We ran DFT-LDA on ordered Ge0.25Si0.75 (space group R3m) (+0.75% biaxial strain in the (0001) plane) and found that its calculated Eg is 0.46 eV.

We ran HSE06 hybrid DFT on GeSe (germanium selenide) (space group P6_3mc) and found that its calculated Eg is 1.39 eV. Experiment gives GeSe (Pnma) a band gap of 1.13 eV (single crystal, room-temperature absorption).

We ran HSE03 on WSSe (space group P-6m2) and found that its calculated Eg is 1.13 eV. Experiment gives WSSe (P3m1) an optical gap of 1.84 eV (film, 1 layer, photoluminescence band centre).

When PbSiO3 (lead metasilicate) (space group Pm-3m) is calculated with HSE06@PBE, the calculated Eg is 2.45 eV.

We ran PBE+D3(BJ) on WSTe (space group R3m) (+0.5% biaxial strain in the (0001) plane) and found that its calculated Eg is 0.51 eV.

When HgAl2SiO6 (space group P-3m1) is calculated with HSE06@PBE, the calculated Eg is 1.83 eV.

When In4Ga4SSe7 (space group Pm) (+1.2% uniaxial strain along [010]) is calculated with r2SCAN+rVV10, the calculated Eg is 0.82 eV.

We ran HSE06 hybrid DFT on TiO2 (titanium dioxide) (space group P2_1/c) (on the lattice of HfO2) and found that its calculated Eg is 4.11 eV. Measurements on unstrained TiO2 (phase not stated) find a band gap of 3.2 eV (bulk).

When SnSi2CGe2 (space group Cm) (-1.2% biaxial strain in the (001) plane) is calculated with DFT (PBE), the calculated Eg is 0.00 eV.

We ran PBE0@PBE on ordered W0.5Mo0.5Se2 (space group P-6m2) (+2.4% biaxial strain in the (0001) plane, other dimensions held) (remark: doubtful: the step to a band edge, which was taken from another method's bands, may not hold here) and found that its calculated Eg is 1.87 eV. In the lab, W0.5Mo0.5Se2 (monolayer, P63/mmc) shows an optical gap of 1.57 eV (monolayer, 300 K, photoluminescence).

When Ba2TiMoO6 (space group Fm-3m) (on the lattice of Pb2TiMoO6) is calculated with DFT (PBE), the calculated Eg is 0.00 eV.

We ran r2SCAN meta-GGA on ThGa (space group Cmcm) and found that its calculated Eg is 0.00 eV.

We ran rSCAN on MnTe (manganese telluride) (space group P6_3/mmc) and found that its calculated Eg is 0.16 eV. As measured, MnTe (P63/mmc) has a band gap of 1.3 eV (NiAs type, bulk crystal).

We ran AM05 on In2GaBAs4 (space group I-4) and found that its calculated Eg is 0.64 eV.

When RbOH (rubidium hydroxide) (space group Cmcm) (+2% biaxial strain in the (001) plane) is calculated with PBE0@PBE, the calculated Eg is 5.24 eV.

We ran DFT (PBEsol) on Cs2Cu2TiSe4 (space group P42/mcm) (at 2 GPa) and found that its calculated Eg is 1.28 eV.